formula; space group; theory; remark; formation enthalpy [eV atom⁻¹]; measured
trigonal AgScPt2Ga2; P-3m1, trigonal; HSE06; doubtful: it includes the strain energy of another functional's geometry; -0.8; -
cubic CsPo; F-43m, cubic; PET-MAD-S 1.6 (machine-learned potential); -; -0.3; -
trigonal NbPt3S8; P-3m1, trigonal; r²SCAN+D3(BJ); -; -0.7; -
tetragonal Sr3CaZr4O12; P-42m, tetragonal; HSE06; -; -3.4; -
trigonal SrScNi2Ga2; P-3m1, trigonal; optB88-vdW; -; -0.6; -
Be2Hg2ZnTe5; I-4m2; r²SCAN; -; -0.3; -
tetragonal ScRhPtSn; I-4m2, tetragonal; LAK; doubtful: it includes the strain energy of another functional's geometry; -0.9; -
tetragonal Cs2CrOBr5; I4mm, tetragonal; BEEF-vdW; doubtful: it includes the strain energy of another functional's geometry; -1.5; -
tetragonal NbIrGe; P-42m, tetragonal; GAM; -; 0.0; -
AlGaNb2O8; Cm; r²SCAN; -; -2.9; -
alpha-PbO; P4/nmm, tetragonal; LDA; -; -1.3; formation enthalpy -219.4 kJ/mol, or -1.137 eV/atom (298 K, Kubaschewski thermochemical tables)
monoclinic LuAuSSe; C2/m, monoclinic; PBEsol; -; -1.1; -
triclinic CuMoSe4; P-1, triclinic; HSE06; doubtful: it includes the strain energy of another functional's geometry; -0.2; -
monoclinic HfNb2Sn; P21/m, monoclinic; r²SCAN; -; -0.2; -
rhombohedral BaSrF2; R-3m, rhombohedral; HSE06; doubtful: it includes the strain energy of another functional's geometry; -3.0; -
trigonal In3AlN3P; P3m1, trigonal; HSE06; doubtful: it includes the strain energy of another functional's geometry; -0.2; -